r2SCAN run on trigonal BiCo2O6 (P-31m) finished: formation energy = -1.10 eV/atom
r2SCAN run on tetragonal Ta4FeCu(001) slab (P4/mcc) finished: WF = 4.31 eV
r²SCAN+rVV10 run on rhombohedral Bi2GeTe4 (R-3m) finished: area-normalized exfoliation energy = 19.1 meV/Å², exfoliation energy excluding the vdW contribution = 4.35 meV/Å²
r2SCAN run on aragonite-type BaCO3 finished: crystallographic density Dx = 4.30 g/cm³, cohesive energy = 6.09 eV/atom; vs lab value: density 4.28 g/cm³ (witherite, approximate)
r2SCAN run on Pd9Si2 (Pnma) finished: cell volume per atom = 14.6 Å³/atom
r²SCAN+U+rVV10 run on MnTa2O6 (P42/mnm) finished: formation energy = -2.97 eV/atom
HSE06 run on orthorhombic NaTe (Pbcn) finished: calculated minimum vertical gap between the valence and conduction bands = 1.05 eV
a hydrogen-like model (on r²SCAN+rVV10's band mass) run on tetragonal AgCd2AlTe4 (I-42m), Mg_Al defect (remark: a hydrogen-like estimate) finished: acceptor ionization energy = 0.06 eV, deepest defect transition level, from the nearer of the VBM and CBM = 0.06 eV
HSE06 run on perovskite NdMnO3 finished: cell volume per atom = 12.0 Å³/atom; vs lab value: volume 11.95 Å³/atom (diffraction)
r²SCAN+rVV10 run on orthorhombic perovskite YInO3 finished: compression modulus = 170 GPa
r²SCAN+rVV10 run on BiSb3Te6 (Cm) finished: crystallographic density Dx = 6.66 g/cm³, E_compound − E_competing phases = 1 meV/atom, cohesive energy = 2.76 eV/atom
HSE06 run on monoclinic ordered In0.125Al0.875N (Cm) finished: calculated E_gap with SO coupling = 4.56 eV, crystallographic density Dx = 3.94 g/cm³, E_compound − E_competing phases = 54 meV/atom